monoclinic Na₇BiMg₂HgTeO₁₂ (C2) by HSE06 hybrid DFT → theoretical band-gap energy 2.53 eV
ScHO (P21/c), temperature: 300, mass of: H, mass: 19.0 by Boltzmann equation in the hybrid HSE06, with H's mass set to 19 → proportion of lattice thermal conductivity due to interband phonon tunnelling at 300 K (Boltzmann transport, HSE06, modified mass for one element) 5.12 %, HSE06-BTE ratio of four-phonon to total scattering for heat-conducting modes at T = 300 K, with the mass of one atomic species altered 8.1 %, phonon mean free path at 50% cumulative lattice thermal conductivity at 300 K (BTE, HSE06, one element's mass changed) 10.8 nm, a-axis lattice thermal conductivity at 300 K (BTE, HSE06, atomic mass of one element modified) 6.68 W/m·K, HSE06 phonon thermal conductivity in the b direction at 300 K from Boltzmann transport theory with one element's mass artificially altered 8.70 W/m·K, c-axis κ_L at 300 K (HSE06, phonon BTE, one element's mass modified) 10.78 W/m·K
Al2SnSe (I-42d) by r2SCAN meta-GGA → density ρ 3.88 g/cm³, energy relative to competing phases 126 meV atom⁻¹, cohesive energy 3.54 eV/atom
hexagonal TiTa₃B₈ (P6/mmm), spin-orbit: if heavy by Eliashberg theory (on r2SCAN's linear response, with PBEsol's spin-orbit correction) → T_c from the isotropic Eliashberg equations using r2SCAN with any SOC correction applied 2.1 K, anisotropic Eliashberg T_c (r2SCAN, with any spin-orbit correction) 2.4 K, electron-phonon mass enhancement parameter λ 0.49, logarithmic average phonon frequency ω_log 32.9 meV, linear specific heat coefficient γ_el (r2SCAN, incl. any SOC correction) 10.64 mJ/(mol K²), clean-limit London penetration depth (r2SCAN, with any spin-orbit correction) 32 nm
orthorhombic Cs₂Se₂S (Pmc2₁), (110) surface plane by r2SCAN meta-GGA → surface energy 0.15 J m⁻²
rhombohedral ZnPd₃O₇ (R3̄), temperature: 300 by r2SCAN meta-GGA → lattice thermal conductivity κ_L in the c direction at 300 K from the phonon BTE with the r2SCAN functional 7.98 W/m·K
Bi7Mg5SiB15O40 (P1) by HSE06 hybrid DFT → V/N 9.6 Å³ per atom
hexagonal Ta₂CdC (P6₃/mmc) by r2SCAN, intrinsic part, bands filled at 300 K → intrinsic spin Hall conductivity calculated with r²SCAN -948 ħ/e S/cm, unconventional spin Hall conductivity (r²SCAN, spin polarisation along the spin flow) 16 ħ/e S/cm
RaMg2P2 (P-3m1), temperature: 300, grain: 50 by Boltzmann equation in PET-MAD, on a structure that the potential relaxed and DFT didn't → average phonon thermal conductivity at 300 K from Boltzmann transport with an ML potential 4.17 W/m·K, MLIP-BTE lattice thermal conductivity κ_L in the best-conducting direction at 300 K 4.98 W/m·K, κ_L along the lowest-κ direction at 300 K (MLIP, BTE) 2.55 W/m·K, anisotropy factor κ_lat(max)/κ_lat(min) at T = 300 K from the BTE with MLIP force constants 1.95, average lattice thermal conductivity without isotope scattering at 300 K from the Boltzmann transport equation with a machine-learned interatomic potential 4.23 W/m·K, MLIP-BTE average phonon linewidth normalized by frequency at 300 K 2.19 %
monoclinic BiRuO₄ (P2₁/c) by derived from displacements and Berry phases for the dielectric response (r2SCAN+U) → mean infrared-active phonon frequency 151 cm^-1
Sb4Se3S3 (P21/m) by HSE06 hybrid DFT → theoretical smallest direct band-gap energy E_g,dir 1.64 eV; vs experiment: Sb4Se3S3 (alloy, Pnma): band gap 1.33 eV (nanostructure, optical absorption)
monoclinic SrAuO₂ (C2/m) by r2SCAN meta-GGA → density ρ 8.31 g/cm³, energy relative to competing phases 47 meV atom⁻¹, cohesive energy 4.39 eV/atom
hexagonal HfIr₃B₄ (P6₃/m) by r2SCAN meta-GGA → net magnetization 0.00 μB per atom
tetragonal RbBa₂Zr₂N₄F (I4/mmm) by Meep, on r2SCAN with the gap of HSE06 → wire-grid polarizer extinction ratio at 193 nm 35.4 dB, wire-grid transmission for the passed polarisation at 193 nm 29 %
Sr4YN3 (R-3m) by r2SCAN meta-GGA → formation energy from the elements -0.95 eV/atom
tetragonal Tb₅Fe₁₂As₇ (P4/mmm) by r2SCAN meta-GGA → shear modulus 54 GPa, modulus of elasticity in tension 136 GPa